Calculated properties

Calculations on Cu5Si2S7 (C2) with r2SCAN meta-GGA yield a lattice constant a of 11.51 Å, a lattice constant b of 5.278 Å and a lattice constant c of 8.126 Å. Calculations on a Mo_{Nb} center in double perovskite Ba₂EuNbO₆ (I4/m) (site fraction 1/4) with DFT (PBEsol) yield a lattice constant a of 5.946 Å, a lattice constant c of 8.561 Å, a mean distance from the doped site to its 6 nearest neighbours of 1.929 Å and a change in volume per atom of 0.098 %. With rVV10, we obtain for a Si_{Sb} center (6-fold site) in YSb₄Te₇ (P3̄m1) (site fraction 1/12) a lattice constant a of 4.411 Å, a lattice constant c of 24.04 Å, a mean distance from the doped site to its 6 nearest neighbours of 3.036 Å and a change in volume per atom of -1.606 %. Calculations on a S_{O} center (next to 2 B) in YBO₂Se (Cmc2₁) (site fraction 1/12) with r2SCAN meta-GGA yield a lattice constant a of 5.627 Å, a lattice constant b of 16.64 Å, a lattice constant c of 4.160 Å, a mean distance from the doped site to its 2 nearest neighbours of 1.844 Å and a change in volume per atom of -0.418 %. With r2SCAN meta-GGA, we obtain for an O_{N} center (site 3 of 3) in Ga₄N₃P (Pm) (site fraction 1/12) a lattice constant a of 5.469 Å, a lattice constant b of 3.374 Å, a lattice constant c of 5.873 Å, a mean distance from the doped site to its 4 nearest neighbours of 2.091 Å and a change in volume per atom of 1.194 %. With r2SCAN meta-GGA, we obtain for a W_{Si} center (site 2 of 3) in open-framework Si (Si24) (Cmcm) (site fraction 1/36) a lattice constant a of 3.832 Å, a lattice constant b of 10.73 Å, a lattice constant c of 12.77 Å, a mean distance from the doped site to its 4 nearest neighbours of 2.460 Å and a change in volume per atom of 0.779 %. With r2SCAN+D3(BJ), we obtain for NbVI₆ (P3̄1m) a lattice constant a of 7.150 Å and a lattice constant c of 6.520 Å. Calculations on NbIrNi₄ (F4̄3m) with r2SCAN meta-GGA yield a lattice constant a of 6.598 Å. Calculations on Cs₂OsCl₅Br (I4mm) with r2SCAN meta-GGA yield a lattice constant a of 7.380 Å and a lattice constant c of 10.34 Å. With r2SCAN meta-GGA, we obtain for a Bi_{Sb} center (site 4 of 7) in In₅Al₃PSb₇ (Pm) (site fraction 1/14) a lattice constant a of 7.769 Å, a lattice constant b of 4.471 Å, a lattice constant c of 14.87 Å, a mean distance from the doped site to its 4 nearest neighbours of 2.799 Å and a change in volume per atom of 0.578 %. With rVV10, we obtain for SnGeSSe₃ (P1̄) a lattice constant a of 3.778 Å, a lattice constant b of 6.561 Å and a lattice constant c of 12.39 Å. Experiment gives TbTiSi (P4/nmm) a = 4.024, c = 7.574 Å (diffraction). With DFT (PBEsol), we obtain for TbTiSi (P4/nmm) a lattice constant a of 3.974 Å and a lattice constant c of 7.465 Å. With r2SCAN meta-GGA, we obtain for a Pd_{Cu} center (site 2 of 2) in Cu₃In (I4/mmm) (site fraction 1/24) a lattice constant a of 3.823 Å, a lattice constant c of 7.623 Å, a mean distance from the doped site to its 12 nearest neighbours of 2.736 Å and a change in volume per atom of 0.785 %. Calculations on LaRu2AlO6 (Pmn21) with r2SCAN meta-GGA yield a lattice constant a of 7.643 Å, a lattice constant b of 5.542 Å, a lattice constant c of 5.186 Å, a density of 7.015 g/cm³, a mean distance to the nearest neighbour of 1.980 Å and a shortest distance between two atoms of 1.876 Å. In experiments on BaEu2NiO5 (Immm), a = 3.802, b = 5.854, c = 11.512 Å (diffraction, on the paper's own axes). Calculations on BaEu₂NiO₅ (Immm) with DFT (PBEsol) yield a lattice constant a of 3.774 Å, a lattice constant b of 5.774 Å and a lattice constant c of 11.25 Å. Calculations on Ga₁₂Al₆As₁₁TeSb₆ (P31m) with r2SCAN meta-GGA yield a lattice constant a of 7.203 Å and a lattice constant c of 20.37 Å. With r2SCAN meta-GGA, we obtain for a Ge_{Ti} center in cubic Ti₂C (site fraction 1/32) a lattice constant a of 8.605 Å, a mean distance from the doped site to its 3 nearest neighbours of 2.168 Å and a change in volume per atom of -0.514 %. Calculations on Au₄Sn (I4/m) with DFT (PBEsol) yield a lattice constant a of 6.599 Å, a lattice constant c of 4.154 Å, a density of 16.64 g/cm³, a mean distance to the nearest neighbour of 2.917 Å and a mean distance from Au to its 12 nearest neighbours of 2.945 Å. Calculations on AuGa2Se4 (P-42m) with r2SCAN meta-GGA yield a lattice constant a of 5.334 Å and a lattice constant c of 6.162 Å. Calculations on In₂Ga₂N₃As (R3m) with r2SCAN meta-GGA yield a lattice constant a of 3.557 Å and a lattice constant c of 35.22 Å. With r2SCAN meta-GGA, we obtain for a La_{Ta} center in TaMoN (P4/nmm) (with 25% lanthanum) a lattice constant a of 3.187 Å, a lattice constant c of 7.875 Å, a mean distance from the doped site to its 5 nearest neighbours of 2.340 Å and a change in volume per atom of 8.071 %. Calculations on BeCdSe₂ (I4̄2d) with r2SCAN meta-GGA yield a lattice constant a of 5.737 Å and a lattice constant c of 10.82 Å. Calculations on In₄Al₂P₃As₃ (R3) with r2SCAN meta-GGA yield a lattice constant a of 7.143 Å and a lattice constant c of 20.44 Å. With r2SCAN meta-GGA, we obtain for an In_{Sn} center in Pd₅SnP (P4/mmm) (site fraction 1/4) a lattice constant a of 3.956 Å, a lattice constant c of 6.964 Å, a mean distance from the doped site to its 12 nearest neighbours of 2.851 Å and a change in volume per atom of -0.194 %.